Calculated properties

With WC, we obtain for alpha-LiH2N (I-4) a theoretical widest gap in the density of states around EF of 3.241 eV and a theoretical gap between the highest occupied and lowest unoccupied levels of 3.241 eV.

Calculations on zinc silicon nitride (ZnSiN2) (R3m) (-1.2% biaxial strain in the (0001) plane, indexed on the ordered cell) with PBE+D4 yield a theoretical widest gap in the density of states around EF of 0.942 eV and a theoretical gap between the highest occupied and lowest unoccupied levels of 0.942 eV.

With r2SCAN meta-GGA, we obtain for a S substitutional (SSe) in trigonal selenium (1-in-27 replacement) a theoretical widest gap in the density of states around EF of 1.111 eV and a theoretical gap between the highest occupied and lowest unoccupied levels of 1.111 eV. In experiments on undoped Se (hexagonal, P3121), the band gap is 1.74 eV (300 K).

With HSE06 hybrid DFT, we obtain for ScAlN2 (P4/mmm) a theoretical widest gap in the density of states around EF of 1.824 eV and a theoretical gap between the highest occupied and lowest unoccupied levels of 1.824 eV.

With PBE0@PBE, we obtain for neutral antisite Te on the Se sublattice (TeSe) in ordered Cd0.5Zn0.5Se0.25Te0.75 (Pmm2) (periodic cell with 32 atoms) a theoretical widest gap in the density of states around EF of 2.073 eV and a theoretical gap between the highest occupied and lowest unoccupied levels of 2.073 eV.

With DFT-LDA, we obtain for SnSi3O8 (C2/m) a theoretical widest gap in the density of states around EF of 3.594 eV and a theoretical gap between the highest occupied and lowest unoccupied levels of 3.594 eV.

Calculations on a neutral O vacancy (VO) (site 5 of 6) in SnSiGeO6 (P1) (periodic cell with 27 atoms) with HSE06@PBE yield a theoretical widest gap in the density of states around EF of 4.307 eV and a theoretical gap between the highest occupied and lowest unoccupied levels of 4.307 eV.

Calculations on a neutral Sr vacancy (VSr) (6-fold site) in Sr2SnS4 (Ama2) (periodic cell with 28 atoms) with HSE06@PBE yield a theoretical widest gap in the density of states around EF of 2.128 eV, a theoretical gap between the highest occupied and lowest unoccupied levels of 1.008 eV, a total magnetic moment per cell of 1.999 μB and a maximum spin magnetic moment on a single atom of 0.248 μB.

Calculations on an ultrathin sheet of boron nitride (BN) with r²SCAN+D3(BJ) yield a theoretical widest gap in the density of states around EF of 5.229 eV and a theoretical gap between the highest occupied and lowest unoccupied levels of 5.229 eV.

With DFT-LDA, we obtain for Sn on the P site (SnP) in Al3PAsSb (P3m1) (1-in-4 replacement) a theoretical widest gap in the density of states around EF of 0.308 eV and a theoretical gap between the highest occupied and lowest unoccupied levels of 0.000 eV.

With GFN1-xTB (tight binding), we obtain for C on the Ge site (CGe) in GeSi5 (P-3m1) (1-in-6 replacement) a theoretical widest gap in the density of states around EF of 0.421 eV and a theoretical gap between the highest occupied and lowest unoccupied levels of 0.421 eV.

Calculations on a neutral As vacancy in In2PAs (P-4m2) (32-atom cell) with HSE06 hybrid DFT (remark: doubtful: the step to a band edge, which was taken from another method's bands, may not hold here) yield a theoretical widest gap in the density of states around EF of 0.305 eV and a theoretical gap between the highest occupied and lowest unoccupied levels of 0.000 eV.

With DFT (PBE), we obtain for a neutral S vacancy (site 1 of 2) in K5RbS6 (Amm2) (36-atom cell) a theoretical widest gap in the density of states around EF of 1.503 eV and a theoretical gap between the highest occupied and lowest unoccupied levels of 1.503 eV.

Calculations on a neutral Ti vacancy (VTi) (site 2 of 2) in ordered Hf0.25Ti0.75O2 (Cmmm) (periodic cell with 24 atoms) with DFT-LDA (remark: doubtful: the moment doesn't fit the electron count, so bands are partly filled on this k-mesh) yield a theoretical widest gap in the density of states around EF of 2.084 eV and a theoretical gap between the highest occupied and lowest unoccupied levels of 0.000 eV.

With PBE+D3(BJ), we obtain for ordered ZnS0.5Se0.5 (R3m) a theoretical widest gap in the density of states around EF of 1.309 eV and a theoretical gap between the highest occupied and lowest unoccupied levels of 1.309 eV.

With DFT (PBEsol), we obtain for GaAl2N3 (P3m1) a theoretical widest gap in the density of states around EF of 2.953 eV and a theoretical gap between the highest occupied and lowest unoccupied levels of 2.953 eV. Experiment gives GaAl2N3 (alloy, P63mc) a band gap of 4.87 eV (film, optical transmittance and reflectance).

With DFT (PBEsol), we obtain for Si substituting for As in Ag3AsS3 (R3c) (1 in 4) a theoretical widest gap in the density of states around EF of 0.633 eV and a theoretical gap between the highest occupied and lowest unoccupied levels of 0.000 eV. Experimentally, undoped Ag3AsS3 (R3c) has a band gap of 2.0 eV (approximate).

With r2SCAN meta-GGA, we obtain for a neutral H interstitial defect (H_i) in bixbyite indium(III) oxide (periodic cell with 40 atoms) a theoretical widest gap in the density of states around EF of 1.327 eV and a theoretical gap between the highest occupied and lowest unoccupied levels of 0.000 eV. Experimentally, undoped In2O3 (Ia-3) has a band gap of 2.61 eV.

With HSE03, we obtain for an ultrathin sheet of ordered Hf0.5Zr0.5Se2 a theoretical widest gap in the density of states around EF of 1.144 eV and a theoretical gap between the highest occupied and lowest unoccupied levels of 1.144 eV.

With HSE06@PBE, we obtain for Zn on the Hg site (ZnHg) in cinnabar mercuric telluride (1-in-12 replacement) a theoretical widest gap in the density of states around EF of 1.082 eV and a theoretical gap between the highest occupied and lowest unoccupied levels of 1.082 eV. When undoped HgTe (F-43m) is measured, the band gap is 0.0 eV (300 K).

With HSE03, we obtain for zinc-blende boron phosphide a theoretical widest gap in the density of states around EF of 1.807 eV and a theoretical gap between the highest occupied and lowest unoccupied levels of 1.807 eV. Measurements on it find a band gap of 2.0 eV (300 K).

Calculations on PbSb2O3S3 (Cm) with LAK yield a theoretical widest gap in the density of states around EF of 2.543 eV and a theoretical gap between the highest occupied and lowest unoccupied levels of 2.543 eV.

Calculations on Ga substituting for Hg in HgMgS2 (P3m1) (25% Ga) with DFT (PBEsol) yield a theoretical widest gap in the density of states around EF of 0.758 eV and a theoretical gap between the highest occupied and lowest unoccupied levels of 0.000 eV.

With BLYP, we obtain for Si on the Ga site (SiGa) in InGaS3 (R3c) (1-in-8 replacement) a theoretical widest gap in the density of states around EF of 0.255 eV and a theoretical gap between the highest occupied and lowest unoccupied levels of 0.000 eV. Experiment gives undoped InGaS3 (P61) a band gap of 2.73 eV (imaging spectroscopic ellipsometry).

Calculations on Zn on the In site (ZnIn) (site 1 of 5) in In5GaP6 (Pm) (1-in-10 replacement) with PBE+D3(BJ) yield a theoretical widest gap in the density of states around EF of 0.936 eV and a theoretical gap between the highest occupied and lowest unoccupied levels of 0.000 eV.

Calculations on a neutral Ge vacancy (VGe) (site 1 of 5) in ordered Ge2.5Si0.5N4 (Pm) (periodic cell with 28 atoms) with DFT (PBEsol) yield a theoretical widest gap in the density of states around EF of 1.707 eV and a theoretical gap between the highest occupied and lowest unoccupied levels of 0.000 eV.

Calculations on O on the Cl site (OCl) in potassium hexachloropalladate (K2PdCl6) (Fm-3m) (1-in-24 replacement) with HSEsol (remark: doubtful) yield a theoretical widest gap in the density of states around EF of 2.046 eV, a total magnetic moment per cell of 1 μB and a maximum spin magnetic moment on a single atom of 0.799 μB.

Calculations on a neutral Ba vacancy (VBa) in BZO (BaZrO3) (I4/mcm) (periodic cell with 30 atoms) with HSE06 hybrid DFT (remark: doubtful: the moment doesn't fit the electron count, so bands are partly filled on this k-mesh) yield a theoretical widest gap in the density of states around EF of 4.072 eV, a theoretical gap between the highest occupied and lowest unoccupied levels of 0.000 eV, a total magnetic moment per cell of 1.498 μB and a maximum spin magnetic moment on a single atom of 0.153 μB. As measured, undoped BaZrO3 (perovskite, Pm-3m) has a band gap of 5.0 eV (powder, optical spectroscopy).

Calculations on a neutral Ta vacancy (VTa) in monoclinic lanthanum tantalate (periodic cell with 24 atoms) with HSE06@PBE yield a theoretical widest gap in the density of states around EF of 2.771 eV, a theoretical gap between the highest occupied and lowest unoccupied levels of 2.444 eV, a total magnetic moment per cell of 1 μB and a maximum spin magnetic moment on a single atom of 0.261 μB.

Calculations on a neutral Bi vacancy (VBi) in BiSbTe3 (R3m) (periodic cell with 35 atoms) with PBE+D3(BJ) yield a theoretical widest gap in the density of states around EF of 0.351 eV and a theoretical gap between the highest occupied and lowest unoccupied levels of 0.000 eV.

Calculations on ScGaAl2N4 (P3m1) with DFT (PBEsol) yield a theoretical widest gap in the density of states around EF of 2.922 eV and a theoretical gap between the highest occupied and lowest unoccupied levels of 2.922 eV.

With DFT (PBE), we obtain for MgCdTe2 (R3m) a theoretical widest gap in the density of states around EF of 1.229 eV and a theoretical gap between the highest occupied and lowest unoccupied levels of 1.229 eV.